First-principles data

1. monoclinic Sr<sub>2</sub>IrCd (Cm): DFT-HSE06 ΔH<sub>f</sub> -0.15 eV/atom
2. tetragonal SrCu<sub>2</sub>O<sub>2</sub> (I4<sub>1</sub>/amd): WC calculated min. direct gap 1.784 eV [experiment: band gap 3.3 eV]